Computed values

As measured, Si3N4 (P31c) at ambient pressure has an optical gap of 5.6 eV (powder, diffuse reflectance edge). α-Si3N4 (P31c) (at 3 GPa) was studied in HSEsol, where its calculated smallest direct gap equals 6.046 eV. As measured, BP (F-43m) has a smallest direct gap of 4.25 eV (film, photo- and electroreflectance). BP (P-6m2) (+2% biaxial strain in the (0001) plane, other dimensions held) was studied in DFT (LDA), where its calculated smallest direct gap equals 0.720 eV.